| Crystal | Space group | Method | Result | expt. |
|---|---|---|---|---|
| hashemite (BaCrO<sub>4</sub>) | - | BEEF-vdW | lattice constant a 9.176 Å; lattice constant b 5.777 Å; lattice constant c 7.485 Å | a = 9.117, b = 5.526, c = 7.335 Å (powder X-ray diffraction at ambient conditions, on the paper's own axes) |
| double perovskite Ca<sub>3</sub>WO<sub>6</sub> | - | rVV10 | lattice constant a 5.569 Å; lattice constant b 5.855 Å; lattice constant c 9.765 Å; cell angle β 124.42 degrees | a = 5.546, b = 5.809 Å (powder X-ray diffraction, on the paper's own axes) |
| half-Heusler NbFeSb | - | DFT-PBE | lattice constant a 5.958 Å | a = 5.949 Å (polycrystal, 95.1% dense, X-ray diffraction) |
| tetragonal AgInSe<sub>2</sub> | - | vdW-DF2 | lattice constant a 6.417 Å; lattice constant c 12.344 Å | a = 6.102, c = 11.69 Å (chalcopyrite, 298 K) |
| tetragonal La<sub>3</sub>Si<sub>2</sub> | P4/mbm | r2SCAN+rVV10 | lattice constant a 7.924 Å; lattice constant c 4.446 Å | a = 7.87, c = 4.5 Å |
| SnF4 | I4/mmm | HSEsol | lattice constant a 4.054 Å; lattice constant c 8.014 Å | a = 4.05, c = 7.93 Å (diffraction) |
| cubic PrB<sub>6</sub> | Pm-3m | BLYP | lattice constant a 4.176 Å | a = 4.121 Å (CaB6 type) |
| monoclinic Pb<sub>5</sub>S<sub>2</sub>I<sub>6</sub> | C2/m | HSE06+D3 | lattice constant a 14.090 Å; lattice constant b 4.393 Å; lattice constant c 14.404 Å; cell angle β 97.79 degrees | a = 14.338, b = 4.437, c = 14.552 Å (single crystal, single-crystal X-ray diffraction, on the paper's own axes) |
| bytízite (Cu<sub>3</sub>SbSe<sub>3</sub>) | - | DFT (LDA) | lattice constant a 7.841 Å; lattice constant b 10.396 Å; lattice constant c 6.628 Å | a = 7.981, b = 10.604, c = 6.834 Å (powder, X-ray diffraction, on the paper's own axes) |
| α-quartz GeO<sub>2</sub> | P3<sub>1</sub>21 | DFT-r2SCAN | lattice constant a 4.994 Å; lattice constant c 5.689 Å | a = 4.972, c = 5.648 Å (quartz type) |
| Li(H2SeO3)(HSeO3) | Pc | HSEsol | lattice constant a 5.414 Å; lattice constant b 7.894 Å; lattice constant c 6.982 Å; cell angle β 122.67 degrees | - |
| tetragonal CdMoTeO<sub>6</sub> | P-42<sub>1</sub>m | DFT-r2SCAN | lattice constant a 5.284 Å | a = 5.284 Å (tetragonal) |
| NbSe3 | P21/m | optB88-vdW | lattice constant a 10.164 Å; lattice constant b 3.514 Å; lattice constant c 15.713 Å; cell angle β 108.09 degrees | - |
| orthorhombic RbSb | P2<sub>1</sub>2<sub>1</sub>2<sub>1</sub> | revPBE | lattice constant a 7.490 Å; lattice constant b 7.682 Å; lattice constant c 13.298 Å | a = 7.315, b = 7.197, c = 12.815 Å (on the paper's own axes) |
| IrGe | Pnma | HSE06+D3 | lattice constant a 5.610 Å; lattice constant b 3.301 Å; lattice constant c 6.363 Å | a = 5.605, b = 3.484, c = 6.296 Å (orthorhombic MnP-type, Pnma setting, single crystal X-ray diffraction, on the paper's own axes) |
| Ti<sub>2</sub>AlC MAX phase | - | DFT-HSE06 | lattice constant a 3.044 Å; lattice constant c 13.669 Å | a = 3.04 Å (Cr2AlC type) |